Calculated properties

When TiO2 (P42/mnm) is measured, the formation enthalpy is -943.9 kJ/mol (298 K, CODATA review of thermochemical data). TiO2 [C2/m] was studied in HSE06, where its formation energy equals -3.15 eV/atom. Within r²SCAN+rVV10, TlIn₅GaO₉F₃ [P1, triclinic] is found to have a formation energy of -1.98 eV/atom. PrPaO₄ [R-3m, rhombohedral] was studied in r2SCAN, where its formation energy equals -3.96 eV/atom. SiPN3 [Cc] was studied in r2SCAN, where its formation energy equals -0.81 eV/atom. Within r2SCAN, BaSc₂IrGe [P4/nmm, tetragonal] is found to have a formation energy of -0.86 eV/atom. Within PBEsol, Mn₂Fe₃Sb₄ [P4₂/m, tetragonal] is found to have a formation energy of 0.04 eV/atom. LiIn₂AsTe₂ [P-4m2, tetragonal] was studied in r²SCAN+rVV10, where its formation energy equals -0.61 eV/atom. Within r2SCAN, Ta3VC4 [R-3m] is found to have a formation energy of -0.62 eV/atom. NaBa₇Bi₃Se₃ [R3, rhombohedral] was studied in r2SCAN, where its formation energy equals -1.59 eV/atom. As measured, BeAl2O4 (Pnma) has a formation enthalpy of -2301 kJ/mol (298 K, Kubaschewski's thermochemical tables). Within LDA, BeAl₂O₄ [Fd-3m, cubic] is found to have a formation energy of -3.29 eV/atom. Within r²SCAN+rVV10, CdAlSiP3 [P21] is found to have a formation energy of -0.42 eV/atom. Within r2SCAN, ZnGa₅ZrN₇ [P2₁, monoclinic] is found to have a formation energy of -0.74 eV/atom. Experiment gives Al2Te3 (phase not stated) a formation enthalpy of -78 kcal/mol (298 K, combustion microbomb calorimetry). Within HSE06, Al₂Te₃ [Cc, monoclinic] is found to have a formation energy of -0.57 eV/atom. Mn₉Pt₂B₈ [I-4m2, tetragonal] was studied in r2SCAN, where its formation energy equals -0.47 eV/atom. Sc₂RuTe₂ [I-42d, tetragonal] was studied in r2SCAN, where its formation energy equals -0.99 eV/atom. Na₂ZrGe₂O₇ [P-1, triclinic] was studied in r²SCAN+rVV10, where its formation energy equals -2.42 eV/atom. Within r²SCAN+rVV10, Sr2NiO3 [Immm] is found to have a formation energy of -2.46 eV/atom. Within r2SCAN, Ni₈Ti₇TaO₂₄ [R3, rhombohedral] is found to have a formation energy of -2.44 eV/atom. Within r2SCAN, Lu2OsAl3 [P63/mmc] is found to have a formation energy of -0.49 eV/atom. BaSiP₂ [C2/c, monoclinic] was studied in r2SCAN, where its formation energy equals -0.88 eV/atom. Within HSE06+D3, PbThO4 [P21] is found to have a formation energy of -2.40 eV/atom. Within HSE06, BaCaZrF₈ [C2/c, monoclinic] is found to have a formation energy of -4.04 eV/atom. Within r2SCAN, RuTaO₄ [C2/m, monoclinic] is found to have a formation energy of -2.14 eV/atom. Within PBEsol, TaPd₅Te [P4/mmm, tetragonal] is found to have a formation energy of -0.36 eV/atom.